DFT results

Within r2SCAN meta-GGA, the (010) surface of Sc6Co2Ge [Immm] (no spin) is found to have a surface formation energy of 1.46 J/m².
Within r2SCAN meta-GGA, orthorhombic LiTl [#63] (spin-restricted) is found to have a formation energy per atom of -0.19 eV/atom. In the lab, LiTl (β-brass type, Pm-3m) shows a formation enthalpy of -53.6 kJ/mol (298 K).
B2 CoGa [#221] (spin-restricted) was studied in r2SCAN meta-GGA, where its G equals 95.3 GPa and its E-modulus equals 247 GPa.
YAg4Al2 [I4/mmm] was studied in r2SCAN meta-GGA, where its magnetic moment per atom equals 0.00 Bohr magnetons per atom.
Within r2SCAN meta-GGA, orthorhombic Rb<sub>2</sub>P<sub>2</sub>S<sub>6</sub> [#71] is found to have a bulk modulus B of 11 GPa.
cubic Cd<sub>3</sub>BeTe<sub>4</sub> [#215] was studied in HSE06 hybrid DFT, where its theoretical E<sub>gap</sub> equals 2.10 eV.
monoclinic silver monofluorophosphate [#15] was studied in HSE06 hybrid DFT, where its theoretical E<sub>gap</sub> equals 2.67 eV.
Within r2SCAN+rVV10, cadmium thiogallate (CdGa<sub>2</sub>S<sub>4</sub>) is found to have a cell volume per atom of 22.4 A^3/atom. In experiments on it, the volume is 22.37 Å³/atom (diffraction).